MgPb2S2Se (P3m1) by WC => calculated band gap 0.9 eV
TlAlSSe (R3m), +0.75% biaxial strain in the (0001) plane by optB88-vdW => volume 23 Å³ per atom
marcasite-type FeP2 (Pnnm), +4.5% biaxial strain in the (001) plane by MACE-MPA-0 (machine-learned potential) (remark: without LO-TO splitting) => highest zone-center phonon 362 cm⁻¹
Y2BAlN4 (Pmm2) by PET-OMAD-S (machine-learned potential) => volume 12 Å³ per atom
Mg2LaNi9 (R-3m), +1% biaxial strain in the (0001) plane by GGA-PBEsol => strain normal to the (0001) plane -0.691 %
ZrGeO4 (P21/c) by GGA-PBE => bulk modulus 195 GPa; vs experimental value: ZrGeO4 (I41/a): bulk modulus 238 GPa
CuIn4AuSn4 (C2) by revPBE => density of states within about 0.2 eV of the Fermi level 0.403 states/eV per atom
CuAlNF (P3m1) by WC => electron effective mass 0.48 electron masses
Cu2AlGaO4 (Imm2) by DFT-LDA => electron effective mass 0.54 electron masses
Ge2SiN4 (Cc), at 16 GPa by PET-MAD-S 1.6 (machine-learned potential) => volume 10 Å³ per atom
pre-perovskite PbTiO3 (I4/m), +1.5% biaxial strain in the (001) plane by LAK => calculated band gap 2.8 eV
ilmenite (TiFeO3) by MACE-MPA-0 (machine-learned potential) => volume 11 Å³ per atom; vs experimental value: volume 10.53 Å³/atom (diffraction)
HfTaSe2Te2, two-dimensional crystal by GGA-PBE => density of states within about 0.2 eV of the Fermi level 0.469 states/eV per atom
CsVBr3 (P63/mmc), +1.5% biaxial strain in the (10-10) plane by GGA-PBE (remark: not the ground state) => largest spin moment on one atom 3.164 μB; vs experimental value: unstrained CsVBr3 (P63/mmc): ordered moment 1.87 μB (for V, at a low temperature, by neutron scattering)
Pb2RuTiO6 (I4/m) by RPBE => density of states within about 0.2 eV of the Fermi level 0.290 states/eV per atom, spin polarisation near the Fermi level -64.30 %, largest spin moment on one atom 1.298 μB
Ca2TiZrO6 (P4/mcc) by GGA-PBEsol (remark: doubtful) => hole mass (harmonic mean over directions) 0.733 m_e